Simulation summary

- Ba2CaRuO6 (space group Fm-3m), (110) surface, 8.8 Å film: HISS (remark: not the ground state; doubtful: the run may have ended in a false, metastable or unconverged electronic or spin state) calculated E$_{g}$ 0.00 eV
- Ba$_{5}$Ga$_{2}$Bi$_{5}$(110) slab (space group C2/m), 4.5 Å thick film: HISS calculated E$_{g}$ 0.00 eV
- LaAuAl(100) slab (space group Imm2), 9.2 Å thick film: HSE calculated E$_{g}$ 0.00 eV
- Zn$_{2}$Ga$_{2}$Al$_{3}$ (space group C2/m): BLYP calculated E$_{g}$ 0.00 eV
- Na$_{2}$MgSnSe$_{4}$ (space group I-4): HSE calculated E$_{g}$ 2.66 eV
- LaCo2Ga5 (space group Immm), (010) surface, 13.7 Å film: HSE calculated E$_{g}$ 0.00 eV
- Ba$_{2}$Zn$_{3}$TlSn$_{4}$ (space group P-4m2): HSE calculated E$_{g}$ 0.00 eV
- AuAg$_{3}$(010) slab (space group C2/m), 8.6 Å thick film: HSE calculated E$_{g}$ 0.00 eV
- NaLa2TlSe2S2 (space group P2/m): RS-DDH calculated E$_{g}$ 2.03 eV
- CrAl$_{12}$, (001)-cut slab, roughly 8 Å in thickness, outermost Al sites occupied by Zn: HSE calculated E$_{g}$ 0.00 eV
- Ti$_{5}$InBi$_{2}$ (space group I4/mcm): MVS calculated E$_{g}$ 0.00 eV
- Gd$_{2}$Tl(11-20) slab (space group P6$_{3}$/mmc), 5.4 Å thick film: HISS calculated E$_{g}$ 0.00 eV
- Sc$_{3}$Ga$_{2}$N$_{5}$(010) slab (space group Immm), 6.7 Å thick film: r2SCAN+D3(BJ) calculated E$_{g}$ 1.28 eV
- SrAgBi(110) slab (space group F-43m), 5.0 Å thick film: HSE calculated E$_{g}$ 0.81 eV
- Bi$_{2}$Te$_{2}$Se (space group P2$_{1}$/m): HSE12s calculated E$_{g}$ 0.74 eV [measured: Bi2Te2Se (R-3m): band gap 0.3 eV]
- Ta2MoCrN4 (space group P-6m2): r2SCAN+rVV10 calculated E$_{g}$ 0.00 eV
- pyrite-type lead(IV) oxide(110) slab, 5.7 Å thick film: HSE12s calculated E$_{g}$ 1.08 eV [measured: bulk PbO2 (β, P42/mnm): optical gap 1.7 eV]
- Sc$_{4}$Au$_{2}$CuGa(11-20) slab (space group R-3m), 4.7 Å thick film: HSE12s calculated E$_{g}$ 0.00 eV
- Hf$_{2}$Ge(100) slab (space group I4/mcm), 13.1 Å thick film: HSE calculated E$_{g}$ 0.00 eV [measured: bulk Hf2Ge (I4/mcm): band gap 0 eV (metallic, no gap)]
- HfZr$_{2}$Ni$_{4}$Ge$_{2}$Si$_{2}$ (space group Immm): AM05 calculated E$_{g}$ 0.00 eV
- RbBrF (space group Fmmm): HSE calculated E$_{g}$ 3.69 eV
- IrCo$_{2}$(11-20) slab (space group P-6m2), 7.8 Å thick film: HSE (remark: not the ground state) calculated E$_{g}$ 0.00 eV
- Ta$_{3}$Ru$_{2}$Al(110) slab (space group P4/mmm), 6.3 Å thick film: HSE calculated E$_{g}$ 0.00 eV
- ScAg$_{2}$InO$_{4}$(10-10) slab (space group P-3m1), 11.2 Å thick film: HSE calculated E$_{g}$ 2.00 eV
- Mg8HfZr3Pb4 (space group I4/mmm): HSE calculated E$_{g}$ 0.00 eV
- Ti$_{4}$AuZnC$_{2}$(11-20) slab (space group P-6m2), 6.1 Å thick film: HSE calculated E$_{g}$ 0.00 eV
- Y$_{2}$Sc$_{5}$N$_{7}$(100) slab (space group C2/m), 10.2 Å thick film: HISS+SOC calculated E$_{g}$ 2.00 eV
- HfTi$_{2}$Se(110) slab (space group Cmcm), 9.9 Å thick film: HISS calculated E$_{g}$ 0.00 eV
- CdZn$_{3}$Se$_{3}$Te (space group P3m1): r²SCAN calculated E$_{g}$ 0.30 eV
- WMo (space group P4/nmm): HSE12s calculated E$_{g}$ 0.00 eV
- arsenic(III) oxide (space group C2): LDA calculated E$_{g}$ 3.35 eV [measured: As2O3 (phase not stated): band gap 4.0 eV (approximate value)]
- In$_{5}$Sn$_{2}$(001) slab (space group C2/m), 22.1 Å thick film: HSE calculated E$_{g}$ 0.00 eV